DFT results

When unstrained AlSb (F-43m) is measured, the smallest direct gap is 2.2 eV (Gamma-point gap). According to DFT (PBE), wurtzite AlSb (-2.25% biaxial strain parallel to (10-10), zero out-of-plane strain) has a calculated smallest direct gap of 0.940 eV.
According to HSE06@PBE, BaCsBr3 [Pnma] has a calculated smallest direct gap of 5.512 eV.
At the rev-vdW-DF2 level, a sheet of WMoS4 shows a calculated smallest direct gap of 1.795 eV.
At the LAK level, NbAlO4 [I41/a] shows a calculated smallest direct gap of 3.558 eV.
As measured, MgGeN2 (Pna21) has a band gap of 4.28 eV (film, optical transmittance). At the hybrid DFT (HSE06) level, MgGeN2 [P3m1] ((0001) biaxial strain, ε = +1.6%) shows a calculated smallest direct gap of 1.246 eV.
According to DFT (PBEsol), Ti2PbBaO6 [I4mm] ((110) biaxial strain, ε = -1%) has a calculated smallest direct gap of 2.117 eV.
At the HSE06@PBE level, YLaO3 [P3m1] shows a calculated smallest direct gap of 6.225 eV.
At the GLLB-SC level, Ge3SiO8 [C2/m] (ε_[001] = -0.8%, uniaxial) shows a calculated smallest direct gap of 4.488 eV.
At the GLLB-SC level, ZnCdTe2 [R3m] shows a calculated smallest direct gap of 1.198 eV.
At the DFT (PBE) level, MgZnSn2O6 [R3] (+0.75% biaxial strain in the (0001) plane) shows a calculated smallest direct gap of 2.101 eV.
At the HSE06@PBE level, NbTaLi2O6 [R-3] (uniaxial ε_[0001] = +4.5%, ε_⊥ = 0) shows a calculated smallest direct gap of 4.628 eV.
Measurements on BP (F-43m) find a smallest direct gap of 4.25 eV (film, photo- and electroreflectance). According to hybrid DFT (HSE06), BP [P63/mmc] has a calculated smallest direct gap of 0.531 eV.
According to HSE06@PBE, ZrSiC2 [P3m1] ((0001) biaxial strain, ε = -1.6%) has a calculated smallest direct gap of 1.628 eV.
At the DFT (PBEsol) level, ZnBa3P2Se [P4/mmm] (using the Ba3ZnP2S cell parameters) (remark: doubtful: the gap is so narrow that the bands may be crossed or inverted) shows a calculated smallest direct gap of 0.622 eV.
According to DFT (PBEsol), AgLaSTe [P21/c] has a calculated smallest direct gap of 0.635 eV.
In the lab, unstrained HfO2 (monoclinic, P21/c) shows a smallest direct gap of 5.61 eV (powder, 300 K, diffuse reflectance). According to PBE0@PBE, t-HfO2 (ε_[001] = +1%, uniaxial) has a calculated smallest direct gap of 7.275 eV.